First-principles data

1. Ga2AlAs3 (No. 44), +3% uniaxial strain along [010], other dimensions held: DFT-PBEsol calculated min. direct gap 0.570 eV
2. Cd2MgMoO6 (No. 87), on the lattice of Sr2MgMoO6: HSE06@PBE calculated min. direct gap 2.721 eV
3. Li2CdZnF6 (No. 146), +0.8% uniaxial strain along [11-20]: HSE06@PBE calculated min. direct gap 6.275 eV
4. HAlO2, freestanding sheet: HSEsol (remark: doubtful: the run may have ended in a false, metastable or unconverged electronic or spin state) calculated min. direct gap 5.811 eV
5. hafnium oxide (No. 137), +3% uniaxial strain along [100]: optB88-vdW calculated min. direct gap 4.756 eV; vs experimental value: unstrained HfO2 (phase not stated): smallest direct gap = 5.9 eV
6. CSiO4 (P-3m1): DFT-PBE calculated min. direct gap 1.672 eV
7. CsRbI2 (P-3m1), on the lattice of CsRbBr2: DFT-PBE calculated min. direct gap 4.315 eV
8. rhombohedral barium titanate: GW (G₀W₀@PBE) calculated min. direct gap 4.229 eV; vs experimental value: BaTiO3 (tetragonal, P4mm): smallest direct gap = 3.05 eV (single crystal, 298 K, from k^2 extrapolation, optical absorption edge)
9. 4H-silicon carbide (No. 186): PBE0@PBE calculated min. direct gap 5.081 eV; vs experimental value: SiC (cubic, F-43m): smallest direct gap = 6.0 eV (300 K)
10. YSc2InN4 (No. 10): DFT-r2SCAN calculated min. direct gap 1.211 eV
11. O3-NaRhO2, +1.5% biaxial strain in the (0001) plane, other dimensions held: DFT-PBE calculated min. direct gap 1.429 eV; vs experimental value: unstrained NaRhO2 (R-3m): band gap = 1.8 eV (298 K, UV-vis diffuse reflectance)
12. InGa2N3 (No. 119): GW (G₀W₀@PBE) calculated min. direct gap 1.449 eV
13. ordered GaP0.5As0.5 (No. 156), -0.8% uniaxial strain along [0001]: HSE06@PBE calculated min. direct gap 1.459 eV; vs experimental value: GaP0.5As0.5 (alloy, F-43m): smallest direct gap = 2.04 eV (polycrystal, 1e+17 carriers per cm³, 300 K, electroreflectance)
14. CdS (P3m1): HSE06@PBE calculated min. direct gap 1.924 eV; vs experimental value: CdS (P63mc): band gap = 2.42 eV
15. ScAl3O6 (No. 146): GW (G₀W₀@PBE) calculated min. direct gap 7.994 eV
16. MgTe (Fm-3m), +0.5% biaxial strain in the (001) plane: HSE06@PBE calculated min. direct gap 3.061 eV; vs experimental value: unstrained MgTe (F-43m): band gap = 3.5 eV (quoted in the Experimental column of Table 1)
17. ordered Cd0.2Zn0.8Se (No. 119), +2.4% biaxial strain in the (001) plane: HSEsol calculated min. direct gap 1.730 eV; vs experimental value: Cd0.2Zn0.8Se (alloy, zincblende, F-43m): band gap = 2.37 eV (film, 300 K, spectroscopic ellipsometry)
18. h-scandium nitride, started as P63/mmc: DFT-r2SCAN calculated min. direct gap 1.604 eV; vs experimental value: ScN (rock-salt, Fm-3m): smallest direct gap = 2.1 eV
19. BaBeS2 (No. 156): DFT-r2SCAN calculated min. direct gap 2.371 eV
20. YInSc2Al2N6 (No. 5), -1.6% uniaxial strain along [010]: DFT (LDA) calculated min. direct gap 1.959 eV
21. ZnGa6SiN8 (No. 6), at 6 GPa: PBE0@PBE calculated min. direct gap 4.056 eV
22. platinum disulfide (No. 186): HSE06@PBE calculated min. direct gap 1.652 eV
23. ordered Si0.5Ge0.5 (No. 25), +3% biaxial strain in the (001) plane: B3LYP (remark: doubtful: the step to a band edge, which was taken from another method's bands, may not hold here) calculated min. direct gap 1.390 eV
24. YAlN2 (No. 123): GW (G₀W₀@PBE) calculated min. direct gap 1.218 eV
25. CaZn5O6 (P-4m2): HSE06@PBE calculated min. direct gap 2.659 eV
26. ordered Ga0.5Al0.5As (No. 156): DFT (LDA) calculated min. direct gap 0.585 eV
27. rubidium hydroxide (No. 11), -0.75% biaxial strain in the (010) plane: DFT-HSE06 calculated min. direct gap 5.104 eV
28. Hf3SnO8 (Pmm2): HSE06@PBE calculated min. direct gap 4.273 eV
29. Pb2SSe (Amm2): PBE0 calculated min. direct gap 2.087 eV; vs experimental value: PbS0.5Se0.5 (alloy, Fm-3m): band gap = 0.33 eV (300 K)
30. Cd2AsCl (No. 156), +2.4% biaxial strain in the (0001) plane: B3PW91 (remark: doubtful: the run may have ended in a false, metastable or unconverged electronic or spin state) calculated min. direct gap 0.532 eV
31. Mo2S2SeTe, freestanding sheet: DFT-PBE calculated min. direct gap 1.445 eV
32. Mg6CdZnO8 (No. 10), +1.5% biaxial strain in the (010) plane: GLLB-SC calculated min. direct gap 4.861 eV